DFT results

With PBEsol, we obtain for Nb<sub>2</sub>NAsO (P2/m, No. 10) (external pressure of 2 GPa) a longest N bond length in the first coordination shell of 2.038 angstrom and a relative volume change of -1.516 %. With r2SCAN, we obtain for ZnHgSeTe (R3m, No. 160) a wavenumber of the lowest-lying optical phonon at the Brillouin zone centre (negative if imaginary) of 28.28 cm-1. With PBE, we obtain for MgCu<sub>2</sub>ZnO<sub>4</sub> (P3m1, No. 156) a ΔH<sub>f</sub> of -1.22 eV per atom. With rSCAN, we obtain for 1T-vanadium dichloride (P-3m1, No. 164) (remark: not the ground state) a largest single-site spin moment (m<sub>max</sub>) of 2.564 μB. With PBE, we obtain for Ti<sub>3</sub>SeS<sub>2</sub> (P-6m2, No. 187) (-0.5% strain applied along the [0001] axis) an energy difference ΔE with respect to the unstrained lattice of 0.380 meV per atom and a uniaxial stress σ (positive in tension) of -1.300 GPa. With r2SCAN+D3(BJ), we obtain for Na<sub>9</sub>Sn<sub>4</sub> (Cmcm, No. 63) (+4.5% shear deformation between [010] and [001]) a N(E) within ~0.4 eV of E<sub>F</sub> of 0.284 states/eV per atom. With LDA, we obtain for ZrHfGe<sub>2</sub>Si<sub>2</sub> (C2, No. 5) a N(E) within ~0.2 eV of E<sub>F</sub> of 0.315 states/eV per atom. With PBEsol, we obtain for chalcopyrite CuGaSe2 (I-42d) an average volume per atom of 21.5 Å3/atom. In the lab, CuGaSe2 (I-42d) shows a volume of 21.76 Å³/atom (293 K, diffraction).